MnPdO₄ (I4₁md)
functional: a study of an altermagnet's splitting in HSE06 (with r2SCAN's k-mesh correction)
remark: from a coarse k-mesh
HSE06 mean altermagnetic band splitting: 0.060 eV

Co3CdN (Pm-3m)
functional: r²SCAN
computed band-gap energy: 0.00 eV

CrV₄O₆ (P1)
functional: HSE
computed band-gap energy: 1.55 eV

Pt₃Ag₃In₈Al₄ (P4/mmm)
functional: PBEsol, quasi-harmonic to first order
αL (directional mean, 300 K, PBEsol): 15.0 ppm/K
mean linear CTE (300–1000 K, PBEsol): 15.5 ppm/K
GGA-PBEsol mean Grüneisen coefficient at 300 K: 1.91
PBEsol thermal pressure coefficient at 300 K: 3.67 MPa/K

Y3Si2O8Cl (Pnma)
functional: r²SCAN
atomic volume: 13.4 Å3/atom
measured: volume 13.45 Å³/atom (diffraction)

Pb₂ZrTiO₆ (I4mm)
functional: r2SCANh
net magnetic moment μ: 0.00 μ_B/atom

trirutile Fe₂TeO₆
functional: r2SCAN+U+rVV10
maximum local magnetic moment: 4.01 μ_B
Js: 0.00 T
energy by which FM order is favored over the best competing order: -88 meV per magnetic atom
measured: ordered moment 4.19 μB (powder, for Fe, 4.2 K, neutron diffraction)

Zr₅Sb₃ (P6₃/mcm)
functional: r2SCAN+rVV10
atomic volume: 22.4 Å3/atom

beta-Cd(OH)₂
functional: r²SCAN
E_form: -1.16 eV atom⁻¹
measured: formation enthalpy -560.7 kJ/mol (298.15 K, precipitated)

Ba₂TiO₄ (Fmm2)
functional: the RPA on formation and cohesion (on PBEsol's orbitals)
remark: from hcp Ti
RPA formation energy: -3.22 eV atom⁻¹
measured: Ba2TiO4 (P21/c): formation enthalpy -2243 kJ/mol

LiScSe₂ (C2/m), gap: HSE06, wavelength: 589, thickness: 500
functional: r2SCAN+D4 with independent particles and HSE06's gap, at long wavelengths
independent-particle refractive index in the long-wavelength limit: 2.72
IPA birefringence Δn(0) in the static limit: 0.160

AlRuCl₇ (P1̄)
functional: r2SCAN+rVV10
crystal density: 2.90 g/cm3
decomposition energy ΔEd (compound minus competing phases): 52 meV/atom
E_coh per atom: 3.39 eV atom⁻¹

CsCoCl4 (P21/c)
functional: HSE
computed Eg (direct): 3.12 eV

Sr2OI2 (Ibam)
functional: r2SCAN+rVV10
computed Eg (direct): 3.85 eV

YBr₃ (P6₃/mmc)
functional: r2SCAN+D4
atomic volume: 72.3 Å3/atom

SrMgPd (Pnma)
functional: GGA-PBE
crystal density: 4.76 g/cm3
decomposition energy ΔEd (compound minus competing phases): -24 meV/atom
E_coh per atom: 2.83 eV atom⁻¹
D(EF): 0.41 per eV per atom

YFeB (P4/nmm)
functional: r2SCAN+rVV10
E_form: -0.32 eV atom⁻¹

K₂MgCd₃Bi₄ (P4̄m2)
functional: r²SCAN
crystal density: 6.52 g/cm3
decomposition energy ΔEd (compound minus competing phases): 16 meV/atom
E_coh per atom: 1.89 eV atom⁻¹
D(EF): 0.44 per eV per atom

Cs₂ClF (P4/mmm)
functional: r²SCAN
atomic volume: 36.2 Å3/atom

BaSO4 (Pnma)
functional: G0W0 from r2SCAN, before the exciton
computed G₀W₀ quasiparticle gap (excitonic effects neglected): 9.58 eV

HfIr₂Pt (P4/mmm)
functional: GGA-PBE
shear elastic modulus: 157 GPa
E-modulus: 393 GPa

Ba₃CaBiI₅ (Cmmm)
functional: HSE
computed band-gap energy: 1.41 eV

V₅IrBe₂ (P4̄m2)
functional: r²SCAN
net magnetic moment μ: 0.13 μ_B/atom

BaTa₂O₆ (Pbam)
functional: r²SCAN
atomic volume: 13.9 Å3/atom